DFT results

We ran r2SCAN+rVV10 on a two-dimensional crystal of PbSnI₆ [R3] (thickness of 2 layers) and found that its computed bandgap is 1.1 eV.
We ran EAM (force field) on the (10-11) surface plane of Cu₂Al₃ [R-3m] (7.3 Å thick) and found that its surface energy γ is 1.3 J/m2.
We ran DFT (PBE) on HfGeSi₄N₈ [Pm] and found that its CBM effective mass is 0.51 m_e.
When the (010) surface plane of W₂MoGeSi₅ [Cm] (6.9 Å thick) is calculated with PET-OMat-S (machine-learned potential), the surface energy γ is 1.9 J/m2.
In the lab, MoSi2 (tetragonal, I4/mmm) shows a density of 6.24 g/cm³ (X-ray density). We ran DFT (PBE) on MoSi₂ [Fmmm] and found that its lattice parameter a is 4.550 angstrom, its length of lattice vector b is 4.551 angstrom, its c is 7.873 angstrom, its mass density is 6.198 g/cc, its average nearest-neighbor distance ⟨dNN⟩ is 2.604 angstrom and its average distance between Mo and its 10 nearest neighbours is 2.623 angstrom.
We ran PET-MAD-S 1.6 (machine-learned potential) on the (110) surface plane of zinc-blende GaSb [F-43m] (10.8 Å thick) and found that its surface energy γ is 0.6 J/m2.
We ran MS2 on a neutral P vacancy (site 4 of 6) in Al12P9Sb2As [Cm] (24-atom cell, from the pure elements) (remark: doubtful: it includes the strain energy of another functional's geometry) and found that its energy of formation is 4.6 eV.
When bulk Si3N4 (cubic spinel, Fd-3m) is measured, the band gap is 4.8 eV (powder, soft X-ray absorption and emission spectroscopy). We ran HSE06@PBE on the (0001) surface of beta-Si3N4 [P63/m] (4.4 Å film) and found that its computed smallest valence-to-conduction band gap at the same k-point is 2.697 eV.
We ran DFT (LDA) on Na2NbSbO6 [R3] (remark: doubtful) and found that its CBM effective mass is 0.75 m_e.
We ran SevenNet-l3i5+D3(BJ) (machine-learned potential) on a neutral vacant Sc site in Sc₃Al₂GaN₆ [R3] (24-atom simulation cell, with respect to the elemental phases) and found that its energy of formation is 9.8 eV.
When the (100) surface of Ti2Mo2CN [I-4m2] (4.2 Å film) is calculated with RPBE, the DOS within ~0.2 eV of EF is 0.754 states/eV per atom.
When the (110) surface plane of CoCuAl [I4mm] (4.0 Å thick) is calculated with DFT (r2SCAN) (remark: doubtful: it includes the strain energy of another functional's geometry), the surface energy γ is 1.7 J/m2.
We ran optB88-vdW on a neutral Ti antisite on the Zr site in ZrTi₂N₃ [P-3m1] (24-atom simulation cell, with respect to the elemental phases) (remark: doubtful: it includes the strain energy of another functional's geometry) and found that its energy of formation is -0.1 eV.
We ran DFT (PBE) on Ge₅Si [I-4m2] and found that its E_f is 0.0 eV atom⁻¹.
When RbHgF₃ [Pm-3m] is calculated with HSE06@PBE, the computed bandgap is 2.5 eV.
When a neutral Zr vacancy (next to 6 C) in Zr2CN [P-3m1] (36-atom cell) is calculated with DFT (PBE), the DOS within ~0.4 eV of EF is 0.300 states/eV per atom.
When HfTi₂VO₈ [Pm] is calculated with r2SCAN+D3(BJ), the maximum site-projected spin moment is 0.782 μB.
When C substituting for N (next to 3 Mg and 2 Sn) in MgSnN₂ [P-6m2] (substituted fraction x = 1/16) is calculated with DFT (PBEsol), the substitutional energy is 4.1 eV.
When Al₂AsP [P-4m2] is calculated with hybrid DFT (HSE06) (remark: doubtful: it includes the strain energy of another functional's geometry), the energy of mixing ΔE_mix (reference states: AlP and AlAs, both in space group F-43m) is 8.591 meV atom⁻¹.
We ran DFT (r2SCAN) on the (001) surface plane of rutile GeO₂ [P4₂/mnm] (4.3 Å thick) and found that its surface energy γ is 2.6 J/m2.
We ran DFT (PBEsol) on a neutral Al vacancy (next to 4 Al, 4 Co, 4 Ni and 2 Ti) in TiCoNi2Al2 [Amm2] (24-atom cell) and found that its average nearest-neighbor outward relaxation at the defect site is -0.004 angstrom and its maximum atomic displacement in the host lattice is 0.100 angstrom.
When LaLuTa₂O₈ [C2] is calculated with HSE06@PBE, the computed widest DOS gap near the Fermi level EF is 5.878 eV and the computed energy gap between occupied and unoccupied states is 5.878 eV.
We ran MACE-MPA-0 (machine-learned potential) on Y₄S₃O₃ [Pnc2] and found that its E_f is -2.7 eV atom⁻¹.
We ran DFT (PBEsol) on a (001) thin film of GdSb (~9 Å thick) and found that its work function φ is 4.0 eV.